{"formula": "Fe5Co2", "sg": "Fmmm", "case": "-1.2% biaxial strain in the (001) plane", "xc": "DFT (PBE)", "total magnetic moment per atom [Bohr magnetons per atom]": 2.24}
{"formula": "trigonal CaCd2P2", "sg": "P-3m1, trigonal", "case": "P = 3 GPa", "xc": "DFT (PBEsol)", "remark": "doubtful", "ε(0)": 20.1}
{"formula": "monoclinic CaZrNi4Ge4", "sg": "C2/m, monoclinic", "case": "+1% equibiaxial strain in (100)", "xc": "DFT (PBEsol)", "DOS near E_F (about ±0.2 eV) [states/eV per atom]": 0.664, "energy relative to the unstrained structure [meV/atom]": 1.088, "average in-plane stress (tensile positive) [GPa]": 1.349}
{"formula": "orthorhombic Sc2PbS4", "sg": "Pnma, orthorhombic", "case": "+1.2% equibiaxial strain in (001)", "xc": "PET-MAD-S 1.6 (machine-learned potential)", "volume [Å3/atom]": 22.1, "observed": "unstrained Sc2PbS4 (Pnma): volume 21.40 Å³/atom (diffraction)"}
{"formula": "MgCdSn2O6", "sg": "R3", "case": "+1.5% uniaxial strain along [0001]", "xc": "r2SCAN meta-GGA", "volume [Å3/atom]": 12.2}
{"formula": "YSc3AlN5", "sg": "Cm", "xc": "PET-OMat-S (machine-learned potential)", "volume [Å3/atom]": 11.7}
{"formula": "monoclinic Al8Te2Se3S3", "sg": "Cm, monoclinic", "xc": "PET-OMat-S+D3(BJ) (machine-learned potential)", "G_Hill [GPa]": 12.82, "polycrystalline Young's modulus (Hill) [GPa]": 33.20, "VRH Poisson's ratio": 0.295}
{"formula": "rhombohedral InGaTe2", "sg": "R3m, rhombohedral", "xc": "PBE+D3(BJ)", "density [g/cm^3]": 5.690, "average distance from each atom to its closest neighbor [Å]": 2.690, "a [Å]": 4.186, "lattice parameter c [Å]": 25.37, "average nearest-neighbor distance at the 3-coordinate Te site [Å]": 2.769}
{"formula": "Ga2AlP3", "sg": "Imm2", "xc": "DFT (PBE)", "maximum first-shell Al–neighbour separation r_max [Å]": 2.382}
{"formula": "NaBaTiBiO6", "sg": "F-43m", "case": "on the lattice of NaBaZrBiO6", "xc": "PBE+U", "calculated E_g^dir [eV]": 0.183}
{"formula": "orthorhombic Sn2GeSi", "sg": "Pmm2, orthorhombic", "case": "uniaxial [100] strain of -0.75%", "xc": "DFT (PBE)", "a [Å]": 4.255, "b [Å]": 4.344, "lattice parameter c [Å]": 6.200, "density [g/cm^3]": 4.899, "average distance from each atom to its closest neighbor [Å]": 2.582, "minimum first-shell distance around Si [Å]": 2.511}
{"formula": "trigonal SnZrS4", "sg": "P3m1, trigonal", "xc": "optB88-vdW", "calculated electronic band gap [eV]": 0.88}
{"formula": "tetragonal HfZr3S8", "sg": "P-42m, tetragonal", "case": "P = 1.5 GPa", "xc": "DFT (PBE)", "calculated electronic band gap [eV]": 0.95}
{"formula": "TlBiSeTe", "sg": "R3m", "case": "-2% biaxial strain in the (0001) plane", "xc": "r2SCAN meta-GGA", "energy relative to the unstrained structure [meV/atom]": 5.127, "average in-plane stress (tensile positive) [GPa]": -1.222}
{"formula": "monoclinic TaNbB2", "sg": "P2_1/m, monoclinic", "case": "P21/m-type order, 60% pairs of dissimilar atoms", "xc": "DFT (PBEsol)", "volume [Å3/atom]": 11.1}
{"formula": "tetragonal SnCdO2", "sg": "P4mm, tetragonal", "xc": "vdW-DF", "volume [Å3/atom]": 19.6}